Computed values

Formula; Space group; Functional; Calculated smallest valence-to-conduction band gap at the same k-point [eV]; observed
2H-MoTe2; P63/mmc, #194; LDA; 0.992; smallest direct gap = 1.06 eV (spectroscopic ellipsometry)